KAgMnS₂ (#119) by PET-OMat-S (machine-learned potential) (remark: not the ground state) → bulk elastic modulus 28 GPa
magnesium metagermanate (#155), +1.2% biaxial strain in the (0001) plane by hybrid DFT (HSE06) → calculated E_gap 4.62 eV; vs lab value: unstrained MgGeO3 (Pbca): optical gap = 5.68 eV (polycrystal, 295 K, diffuse reflectance)
TaSiC₂ (#115) by DFT (PBE) → bulk elastic modulus 194 GPa
NaGaP₂S₇ (#5) by PET-OMat-S (machine-learned potential) → volume per atom 25.4 Å^3/atom
PtNiSi₂ (#26), +3% biaxial strain in the (100) plane by DFT (PBE) → density of states within about 0.2 eV of the Fermi energy 0.298 states/eV per atom, elastic strain energy 16.60 meV atom⁻¹, mean in-plane normal stress in the tension-positive convention 5.509 GPa
CdZnS2 (Pm), -0.75% biaxial strain in the (001) plane by PBE+D3(BJ) → calculated minimum vertical band gap 1.371 eV
BaCa2PAs (P4mm), +1.6% biaxial strain in the (100) plane, other dimensions held by DFT (PBE) → mean NN distance 2.899 angstrom, distance from phosphorus to the closest atom in its first coordination shell 2.771 angstrom, first-shell P bond distance (max.) 3.080 angstrom
yttrium scandate (#194), -0.8% uniaxial strain along [1-100] by hybrid DFT (HSE06) → calculated minimum vertical band gap 4.899 eV
hexagonal GeSb2Te4 (R-3m), +1.8% shear strain between [11-20] and [1-100] by DFT (PBE) (remark: doubtful) → density of states within about 0.2 eV of the Fermi energy 0.316 states/eV per atom
ordered Hg₀.₅Zn₀.₅S (#8) by PET-MAD-S 1.6+D3(BJ) (machine-learned potential) → volume per atom 22.2 Å^3/atom
Ba₃Sc₂S₆ (#139), on the lattice of Ba3Y2S6 by DFT (PBEsol) → mean NN distance 2.679 angstrom, mean distance d_avg of the 5 nearest atoms from the Sc site 2.554 angstrom
Ti₃Nb (#221) by DFT (PBEsol) (remark: doubtful: it includes the strain energy of another functional's geometry) → enthalpy of formation 0.10 eV atom⁻¹
Si₂GeO₆ (#21), -1% biaxial strain in the (001) plane by PET-OMAD-S (machine-learned potential) → elastic strain energy 1.005 meV atom⁻¹, mean in-plane normal stress in the tension-positive convention -1.085 GPa
LaYAl₂O₆ (#121), -2.4% biaxial strain in the (001) plane by DFT (PBEsol) → elastic strain energy 14.46 meV atom⁻¹, mean in-plane normal stress in the tension-positive convention -9.518 GPa
barium indium niobate (#38) by HSE06@PBE → calculated E_gap 3.48 eV
ordered Sc₀.₆Ga₀.₄N (#12) by DFT (PBE) → direction-averaged hole mass mh (harmonic mean) 0.461 m_0, VRH shear modulus G 117.3 GPa, Young's modulus E in the Hill approximation 292.9 GPa
AgCu7O4 (C2/m), +4.5% biaxial strain in the (001) plane, other dimensions held by DFT (PBEsol) → conduction-band effective mass 1.31 m_0
CdAl (Fd-3m) by DFT-LDA → calculated E_gap 0.00 eV
LiBaP (#189), +1.6% biaxial strain in the (0001) plane by MACE-MPA-0 (machine-learned potential) (remark: without LO-TO splitting) → highest optical phonon frequency at Γ 256 cm-1
Sr₂TiRuO₆ (#87) by revPBE (remark: doubtful: it includes the strain energy of another functional's geometry) → enthalpy of formation -2.46 eV atom⁻¹
Ni₃Cu₃Sn₂ (#6), -2% uniaxial strain along [100] by DFT (PBE) → volume per atom 13.6 Å^3/atom
hexagonal GaInO₃ (#194) by DFT-LDA → volume per atom 11.2 Å^3/atom; vs lab value: volume = 11.42 Å³/atom (diffraction)
TaWCo6 (P4/mmm), +1.6% biaxial strain in the (001) plane by CHGNet 0.3.0 (machine-learned potential) → volume per atom 11.9 Å^3/atom
inverse spinel magnesium gallate (#74), +1.5% uniaxial strain along [001] by DFT (PBE) (remark: doubtful: the differences between the cells may be largely numerical noise or rounding) → direction-averaged hole mass mh (harmonic mean) 0.870 m_0
ordered Mg₀.₅Zn₀.₅Se (#156) by DFT (PBEsol) → single-crystal elastic constant C13 36.75 GPa, single-crystal elastic constant C33 96.20 GPa, single-crystal elastic constant C44 15.21 GPa
VRuO4 (Cmmm), on the lattice of NbRuO4 by DFT-LDA → density of states within about 0.2 eV of the Fermi energy 0.957 states/eV per atom, electron spin polarization in an energy window around EF 33.07 %, highest spin moment of any atom 0.434 μ_B
Bi₂SSeTe, nanosheet by HSE03 (remark: doubtful) → VBM depth below vacuum 6.63 eV
Hf₂WTi₂C₅ (#160), +0.75% uniaxial strain along [1-100] by DFT (PBE) → density of states within about 0.2 eV of the Fermi energy 0.231 states/eV per atom, elastic strain energy 0.895 meV atom⁻¹, uniaxial stress (tension positive) 3.469 GPa
cubic perovskite KNiF3 (Pm-3m), +2.4% uniaxial strain along [110] by mBJ (remark: doubtful) → conduction-band effective mass 3.00 m_0
SnSi4Ge5 (R3m), -0.75% biaxial strain in the (0001) plane by MACE-MPA-0 (machine-learned potential) → volume per atom 22.9 Å^3/atom
Mo₆CoCu (#200) by EAM (force field) → bulk elastic modulus 200 GPa
MnCu₂ (#62), +3% uniaxial strain along [100] by DFT (PBE) → net magnetization 0.00 Bohr magnetons per atom